DFT results

According to r²SCANh, orthorhombic ZnBeGe2N4 (No. 25) has a calculated band gap of 3.22 eV.
According to HSE06 hybrid DFT, RaSr2SeBr4 (I4/mcm) has a calculated band gap of 3.72 eV.
At the HSE06 hybrid DFT level, TlSbP2Se6 (R3) shows a calculated band gap of 1.27 eV. Experimentally, TlSbP2Se6 (P21) has a band gap of 1.68 eV (powder, diffuse reflectance).
According to HSE06 hybrid DFT, orthorhombic CsKS3 (No. 62) has a calculated band gap of 2.35 eV.
At the DFT (PBE) level, ScHfTi (P-6m2) shows a calculated band gap of 0.00 eV.
According to GW (G0W0 from r²SCAN), wurtzite aluminium phosphide (No. 186) (start: r²SCAN) has a calculated band gap of 3.04 eV. Measurements on AlP (F-43m) find a band gap of 2.45 eV (300 K, indirect).
At the HSE06 hybrid DFT level, tetragonal AgBaSeF (No. 129) shows a calculated band gap of 2.27 eV.
At the r²SCAN+rVV10 level, tetragonal Tl2CdSnS4 (No. 121) shows a calculated band gap of 1.18 eV.
According to r2SCAN meta-GGA, Na2HgPb (P63/mmc) has a calculated band gap of 0.00 eV.
At the r²SCANh level, rhombohedral potassium niobium oxide shows a calculated band gap of 3.58 eV.
At the HSE06 hybrid DFT level, YOF (Pca21) shows a calculated band gap of 6.69 eV. Experimentally, YOF (R-3m) has a band gap of 7.2 eV (powder).
At the HSE06 hybrid DFT level, cubic La4C3 (No. 220) shows a calculated band gap of 0.72 eV.
At the r2SCAN meta-GGA level, orthorhombic RbBi2F7 (No. 35) shows a calculated band gap of 4.65 eV.
At the HSE06 hybrid DFT level, tetragonal RbLaTiO4 (No. 129) shows a calculated band gap of 4.06 eV.
According to HSE06 hybrid DFT, vacancy-ordered double perovskite cesium hexachlorostannate(IV) has a calculated band gap of 3.78 eV. Experimentally, it has a band gap of 3.9 eV (vacancy-ordered double perovskite).
According to r2SCAN meta-GGA, hexagonal ScVC2 (No. 194) has a calculated band gap of 0.00 eV.
At the r²SCAN+rVV10 level, monoclinic TlLuMg3S5 (No. 10) shows a calculated band gap of 1.70 eV.
According to HSE06 hybrid DFT, monoclinic IrAsTe2Cl (No. 4) has a calculated band gap of 0.99 eV.
According to HSE06 hybrid DFT, NaMg4As3 (R-3m) has a calculated band gap of 1.66 eV.
At the r²SCAN+rVV10 level, SrPdCl4 (I4/mcm) shows a calculated band gap of 1.12 eV.
According to HSE06 hybrid DFT, monoclinic Se6Br4 (No. 12) has a calculated band gap of 1.65 eV.
At the HSE06 hybrid DFT level, rhombohedral BaZnOTe (No. 160) shows a calculated band gap of 2.87 eV.
According to HSE06 hybrid DFT, hexagonal KLuTe2 (No. 194) has a calculated band gap of 2.10 eV.
According to r2SCAN meta-GGA, orthorhombic gallium niobate (GaNbO4) (No. 18) has a calculated band gap of 2.64 eV.
At the r2SCAN meta-GGA level, tetragonal LaTi2Ga4 (No. 139) shows a calculated band gap of 0.00 eV.
According to r²SCAN+rVV10, MgIn2Se4 (P21/m) has a calculated band gap of 1.41 eV.
At the r2SCAN meta-GGA level, rhombohedral Sr2ZnF6 (No. 148) shows a calculated band gap of 5.97 eV.
At the HSE06 hybrid DFT level, orthorhombic BaCdSb2 (No. 44) shows a calculated band gap of 0.38 eV.
According to HSE06 hybrid DFT, triclinic BaHB2O4(OH) (No. 1) has a calculated band gap of 6.99 eV.
According to HSE06 hybrid DFT, monoclinic CaMnTc2O6 (No. 7) has a calculated band gap of 2.51 eV.
According to HSE06 hybrid DFT, chalcopyrite AgGaS2 (I-42d) has a calculated band gap of 2.29 eV. As measured, it has a band gap of 2.55 eV (chalcopyrite).
According to HSE06 hybrid DFT, orthorhombic BaCo2OS2 (No. 59) has a calculated band gap of 3.12 eV.